First-principles data

## FeSi-type RuGe, +1.5% equibiaxial strain in (001), other strain components zero
DFT-PBEsol results
mean distance to the nearest neighbour: 2.458 Å
shortest distance from Ge to its first shell of neighbours: 2.458 Å
longest distance from Ge to its first shell of neighbours: 3.051 Å

## TaPtSe4 (P2/m, monoclinic)
rev-vdW-DF2 results
density of states within about 0.2 eV of the Fermi level: 0.549 states/eV per atom

## ordered Mg0.5Zn0.5Cl2 (C2/m, monoclinic), (100) plane strained biaxially by -1.6%
PBEsol+D3 results
remark: doubtful
electron effective mass: 0.41 m_e

## Cd2Zn2PbGeO8 (Pmm2, orthorhombic), +4.5% shear, axes [100] and [010]
DFT-PBE results
remark: doubtful: the gap is so narrow that the bands may be crossed or inverted
calculated smallest direct gap: 0.143 eV

## CdCu3S2Se2 (P3m1, trigonal)
PET-OMAD-S (machine-learned potential) results
shear modulus (Hill average): 11.47 GPa
Young's modulus (Hill average): 32.68 GPa
elastic constant C11: 81.18 GPa
elastic constant C12: 64.65 GPa
elastic constant C13: 63.11 GPa
elastic constant C33: 120.7 GPa

## Li2W2O7 (P-1, triclinic)
optB88-vdW results
electron effective mass: 3.57 m_e

## ZrTiSi2 (Cmmm), on the lattice of NbTiSi2
DFT-PBE results
calculated band gap: 0.00 eV

## Sr2CeWS6 (P4/mmm, tetragonal)
DFT-PBE results
remark: doubtful
magnetic moment: 0.00 μB/atom

## kalsilite (KAlSiO4) (P6_3, hexagonal)
DFT (r2SCAN) results
formation energy: -3.07 eV/atom
expt.: formation enthalpy = -2114.5 kJ/mol (kalsilite, 298 K)

## Ru3NiGeSi3 (Pm, monoclinic)
optB88-vdW results
density of states within about 0.2 eV of the Fermi level: 0.435 states/eV per atom

## PbSi4C3Ge2 (R3m, rhombohedral), under an applied pressure of 6 GPa
rev-vdW-DF2 results
volume: 14.4 Å³/atom

## ordered Sn0.125Si0.875C (Pm, monoclinic)
DFT (r2SCAN) results
lattice constant a: 5.441 Å
lattice constant b: 3.136 Å
lattice constant c: 10.29 Å
density: 3.890 g/cm³
mean distance to the nearest neighbour: 1.892 Å
β of the conventional cell: 90.03 °

## wurtzite AgBr (P63mc)
DFT-PBEsol results
elastic constant C33: 42.32 GPa
elastic constant C44: 3.41 GPa
Poisson's ratio (Hill average): 0.449
transverse speed of sound in a polycrystal: 0.844 km/s
elastic Debye temperature: 93.32 K
expt.: AgBr (Fm-3m): Debye temperature = 140 K (calorimetric, fit at T near theta/2); AgBr (rock salt, Fm-3m): Poisson's ratio = 0.398 (298 K, Hill average of single-crystal constants, ultrasonic pulse)

## Ge2SbAlTe5 (P3m1, trigonal)
hybrid DFT (HSE06) results
calculated smallest direct gap: 0.701 eV

## AlBN2 (P-4m2, tetragonal), (100) plane strained biaxially by +1%
HSE06@PBE results
calculated band gap: 4.39 eV

## ordered Mg0.5Zn0.5O (Cm, monoclinic)
DFT-PBEsol results
formation energy: -2.10 eV/atom

## anatase TiO2 (I41/amd)
PET-OMat-S (machine-learned potential) results
volume: 11.7 Å³/atom
expt.: volume = 11.37 Å³/atom (298 K, diffraction)

## ordered Hf0.5Zr0.5N (P4/mmm, tetragonal), in the unit cell of HfTiN2
DFT-PBEsol results
remark: without LO-TO splitting
highest zone-center phonon: 634 cm-1

## BaSrTi2O6 (Fm-3m), +3.38% shear strain between [001] and [110]
WC results
electron effective mass: 0.58 m_e

## GeSn2N4 (P2_1/m, monoclinic)
DFT (r2SCAN) results
calculated band gap: 0.93 eV

## Rh3Co7 (P3m1)
DFT (r2SCAN) results
density of states within about 0.2 eV of the Fermi level: 0.840 states/eV per atom
spin polarisation near the Fermi level: -43.95 %
largest spin moment on one atom: 2.187 μB

## Ag3In (Pm-3m), on the lattice of Mg3In
PET-MAD-S 1.6 (machine-learned potential) results
remark: without LO-TO splitting
highest zone-center phonon: 85 cm-1

## Pt3Zn3Sn2 (Pm, monoclinic)
DFT-PBEsol results
density of states within about 0.2 eV of the Fermi level: 0.323 states/eV per atom

## ScAlO3 (C2/m, monoclinic), (001) plane strained biaxially by -1.5%
DFT-PBE results
remark: doubtful
electron effective mass: 1.39 m_e

## Ta2W3 (C2/m, monoclinic)
PBE+SOC results
calculated band gap: 0.00 eV

## ordered NiGe0.25Si0.75 (Pm, monoclinic), ε_[001] = -0.8%, uniaxial
DFT-PBE results
longest distance from Si to its first shell of neighbours: 2.758 Å
mean transverse strain: 0.253 %

## ZnGa2As2 (Cmmm, orthorhombic)
DFT (r2SCAN) results
volume: 19.0 Å³/atom

## Zn2SSe (P3m1)
DFT-PBEsol results
static dielectric constant: 9.6

## CdZn3S3Se (P3m1, trigonal), (0001) plane strained biaxially by +1.5%
PET-OMat-S (machine-learned potential) results
lowest optical phonon at the zone centre (negative if imaginary): 42.72 cm⁻¹

## In5P2Sb3 (I-4m2)
LAK results
volume: 32.9 Å³/atom

## TaNb2Ru9 (Cmmm, orthorhombic)
DFT-PBEsol results
density of states within about 0.4 eV of the Fermi level: 1.114 states/eV per atom

## B1 RbBr
SevenNet-0 (machine-learned potential) results
volume: 42.9 Å³/atom
expt.: volume = 40.65 Å³/atom (diffraction)